Computed values

DFT-r2SCAN predicts that As2O2Te (I4/mmm) has a mass density of 6.478 g/cm^3, a mean nearest-neighbour (NN) spacing of 2.343 Å, a unit-cell parameter a of 3.652 Å, a length of lattice vector c of 11.89 Å and a ⟨d⟩ from the As site to its 4 NNs of 2.130 Å. DFT-r2SCAN predicts that monoclinic AlPS2Se2 (C2) has a mass density of 3.118 g/cm^3, a mean nearest-neighbour (NN) spacing of 2.149 Å, a unit-cell parameter a of 8.156 Å, a lattice constant b of 8.958 Å, a length of lattice vector c of 5.672 Å and a lattice parameter β (conventional cell) of 134.0 degrees. DFT-r2SCAN gives cubic Cd4SeS3 (P-43m) a mass density of 4.934 g/cm^3, a mean nearest-neighbour (NN) spacing of 2.565 Å, a unit-cell parameter a of 5.947 Å, an average distance from S to its 4 nearest neighbors of 2.555 Å and an average distance from Se to its 4 nearest neighbors of 2.636 Å. DFT-r2SCAN gives monoclinic PbSi2CGe2 (Cm) a mass density of 5.711 g/cm^3, a mean nearest-neighbour (NN) spacing of 2.207 Å and an average distance from Pb to its 3 nearest neighbors of 2.368 Å. DFT-r2SCAN predicts that tetragonal Ta2Ag (I4/mmm) has a mass density of 14.73 g/cm^3, a mean nearest-neighbour (NN) spacing of 2.793 Å, a unit-cell parameter a of 2.793 Å, a length of lattice vector c of 13.58 Å and a ⟨d⟩ from the Ta site to its 12 NNs of 2.932 Å. DFT-r2SCAN gives cubic La3SnO (Pm-3m) (+1.6% equibiaxial strain in (001)) a mass density of 6.921 g/cm^3, a mean nearest-neighbour (NN) spacing of 2.747 Å, a minimum first-shell distance around La of 2.502 Å, a d_max from La to its first coordination shell of 2.571 Å and a perpendicular strain ε⊥ along the (001) normal of -1.115 %. DFT-r2SCAN gives CdIn4P4Se (R3m) a mass density of 4.887 g/cm^3, a mean nearest-neighbour (NN) spacing of 2.554 Å, a unit-cell parameter a of 4.195 Å, a length of lattice vector c of 51.81 Å and a ⟨d⟩ from the In site to its 4 NNs of 2.565 Å. DFT-r2SCAN gives tetragonal RuRhGa2 (P4/mmm) a mass density of 10.60 g/cm^3, a mean nearest-neighbour (NN) spacing of 2.595 Å, a unit-cell parameter a of 4.226 Å, a length of lattice vector c of 3.013 Å and a ⟨d⟩ from the Rh site to its 14 NNs of 2.767 Å. DFT-r2SCAN gives monoclinic Ga3AlSeS5 (Cm) a mass density of 3.519 g/cm^3, a mean nearest-neighbour (NN) spacing of 2.277 Å, a unit-cell parameter a of 12.51 Å, a lattice constant b of 3.688 Å, a length of lattice vector c of 10.78 Å and a lattice parameter β (conventional cell) of 115.5 degrees. DFT-r2SCAN gives AgCu2Zn4 (I4/mmm) a mass density of 8.420 g/cm^3, a mean nearest-neighbour (NN) spacing of 2.532 Å, a unit-cell parameter a of 6.280 Å, a length of lattice vector c of 4.965 Å and a ⟨d⟩ from the Ag site to its 20 NNs of 3.105 Å. DFT-r2SCAN predicts that triclinic SnC4Si (P1) (remark: doubtful: the cells may differ in a second way, such as a distortion that only some of them made, so their differences needn't come from the stated change) has a mass density of 4.790 g/cm^3, a mean nearest-neighbour (NN) spacing of 1.647 Å and an average distance from C to its 4 nearest neighbors of 1.868 Å. DFT-r2SCAN gives cubic K3SeO4H (P-43m) a mass density of 2.495 g/cm^3, a mean nearest-neighbour (NN) spacing of 2.150 Å, a unit-cell parameter a of 5.582 Å and a ⟨d⟩ from the K site to its 6 NNs of 2.776 Å. DFT-HSE06 gives tetragonal ScGaN2 (P4/nmm) a mass density of 5.689 g/cm^3, a mean nearest-neighbour (NN) spacing of 2.056 Å, a unit-cell parameter a of 3.128 Å, a length of lattice vector c of 8.513 Å and a ⟨d⟩ from the Ga site to its 6 NNs of 2.158 Å. DFT-r2SCAN predicts that NaZn2AlO4 (I-42m) has a mass density of 4.315 g/cm^3, a mean nearest-neighbour (NN) spacing of 1.881 Å, a unit-cell parameter a of 4.832 Å, a length of lattice vector c of 8.068 Å and a ⟨d⟩ from the Na site to its 4 NNs of 2.238 Å. DFT-r2SCAN predicts that ZrWSi (Pnma) has a mass density of 9.966 g/cm^3, a mean nearest-neighbour (NN) spacing of 2.601 Å, a unit-cell parameter a of 6.960 Å, a lattice constant b of 3.539 Å, a length of lattice vector c of 8.202 Å and a ⟨d⟩ from the Zr site to its 9 NNs of 2.907 Å. DFT-r2SCAN predicts that rhombohedral CdZn6Te7 (R3m) has a mass density of 5.625 g/cm^3, a mean nearest-neighbour (NN) spacing of 2.657 Å, a unit-cell parameter a of 4.363 Å, a length of lattice vector c of 75.10 Å and a ⟨d⟩ from the Te site to its 4 NNs of 2.677 Å. DFT-r2SCAN gives ZnAl2Se4 (I-4) a mass density of 4.276 g/cm^3, a mean nearest-neighbour (NN) spacing of 2.408 Å, a unit-cell parameter a of 5.571 Å, a length of lattice vector c of 10.89 Å and a closest interatomic contact involving zinc of 2.469 Å. In the lab, ZnAl2Se4 (I-4) shows a density of 4.37 g/cm³ (direct experimental density, not x-ray) and a = 5.556, c = 10.889 Å (X-ray diffraction). DFT-PBEsol predicts that triclinic In2BiSb3Te2 (P1) has a mass density of 7.324 g/cm^3, a mean nearest-neighbour (NN) spacing of 2.946 Å, a unit-cell parameter a of 4.319 Å, a lattice constant b of 6.971 Å, a length of lattice vector c of 9.049 Å and an average distance from Sb to its 6 nearest neighbors of 3.109 Å. DFT-r2SCAN gives orthorhombic BaLaNi2Ru2Ge4 (C222) a mass density of 7.636 g/cm^3, a mean nearest-neighbour (NN) spacing of 2.580 Å, a unit-cell parameter a of 5.783 Å, a lattice constant b of 11.51 Å, a length of lattice vector c of 5.791 Å and a ⟨d⟩ from the La site to its 16 NNs of 3.419 Å. DFT-r2SCAN predicts that tetragonal Mg2Pt4Zn2B (I4/mmm) has a mass density of 12.35 g/cm^3, a mean nearest-neighbour (NN) spacing of 2.267 Å, a unit-cell parameter a of 5.755 Å, a length of lattice vector c of 7.880 Å and a mean distance between the Zn site and its first-shell neighbors of 2.220 Å. DFT-HSE06 predicts that orthorhombic Sr2CdPSb (Cmc21) has a mass density of 4.805 g/cm^3, a mean nearest-neighbour (NN) spacing of 2.872 Å, a unit-cell parameter a of 4.510 Å, a lattice constant b of 16.86 Å, a length of lattice vector c of 8.004 Å and a ⟨d⟩ from the P site to its 6 NNs of 2.934 Å. DFT-r2SCAN predicts that Sc2YAl2N5 (R-3m) has a mass density of 4.675 g/cm^3, a mean nearest-neighbour (NN) spacing of 2.178 Å, a unit-cell parameter a of 3.132 Å, a length of lattice vector c of 38.00 Å and a ⟨d⟩ from the Y site to its 6 NNs of 2.335 Å. DFT-r2SCAN predicts that orthorhombic Ca2PdO4 (Cmmm) has a mass density of 4.166 g/cm^3, a mean nearest-neighbour (NN) spacing of 2.131 Å, a unit-cell parameter a of 6.787 Å, a lattice constant b of 9.198 Å, a length of lattice vector c of 3.200 Å and a ⟨d⟩ from the Ca site to its 6 NNs of 2.343 Å. DFT-r2SCAN predicts that hexagonal CaCdOTe (P63mc) has a mass density of 5.170 g/cm^3, a mean nearest-neighbour (NN) spacing of 2.367 Å, a unit-cell parameter a of 4.112 Å, a length of lattice vector c of 12.99 Å and a ⟨d⟩ from the Te site to its 3 NNs of 2.779 Å. DFT-r2SCAN gives cubic Pd3Zn (Pm-3m) a mass density of 11.00 g/cm^3, a mean nearest-neighbour (NN) spacing of 2.738 Å, a unit-cell parameter a of 3.872 Å and a ⟨d⟩ from the Zn site to its 12 NNs of 2.738 Å. DFT-PBEsol predicts that tetragonal LaRh2GeP (I4mm) has a mass density of 8.687 g/cm^3, a mean nearest-neighbour (NN) spacing of 2.552 Å, a unit-cell parameter a of 4.073 Å, a length of lattice vector c of 10.33 Å and a ⟨d⟩ from the La site to its 20 NNs of 3.371 Å. DFT-HSE06 gives rhombohedral KInCl2 (R-3m) a mass density of 2.219 g/cm^3, a mean nearest-neighbour (NN) spacing of 2.875 Å, a unit-cell parameter a of 4.661 Å, a length of lattice vector c of 26.82 Å and a ⟨d⟩ from the In site to its 2 NNs of 2.773 Å. DFT-r2SCAN predicts that K3AgTe (P63/m) has a mass density of 2.959 g/cm^3, a mean nearest-neighbour (NN) spacing of 3.236 Å, a unit-cell parameter a of 9.315 Å, a length of lattice vector c of 5.269 Å and a ⟨d⟩ from the K site to its 4 NNs of 3.543 Å. DFT-r2SCAN predicts that CsTlI2 (R3m) has a mass density of 4.839 g/cm^3, a mean nearest-neighbour (NN) spacing of 3.635 Å, a unit-cell parameter a of 5.130 Å, a length of lattice vector c of 26.70 Å and a ⟨d⟩ from the Cs site to its 6 NNs of 3.850 Å. DFT-HSE06 predicts that tetragonal Li2InAlSe4 (I-4) has a mass density of 3.959 g/cm^3, a mean nearest-neighbour (NN) spacing of 2.462 Å, a unit-cell parameter a of 5.930 Å, a length of lattice vector c of 11.25 Å and a ⟨d⟩ from the Li site to its 4 NNs of 2.558 Å. DFT-r2SCAN predicts that monoclinic AuSn (P21/m) has a mass density of 11.82 g/cm^3, a unit-cell parameter a of 4.332 Å, a lattice constant b of 3.773 Å and a lattice parameter β (conventional cell) of 102.4 degrees. In the lab, AuSn (NiAs type, P63/mmc) shows a density of 11.6 g/cm³. DFT-PBEsol predicts that Ta2V (I4/mmm) has a mass density of 14.15 g/cm^3, a mean nearest-neighbour (NN) spacing of 2.715 Å, a unit-cell parameter a of 3.170 Å, a length of lattice vector c of 9.643 Å and a ⟨d⟩ from the V site to its 8 NNs of 2.715 Å.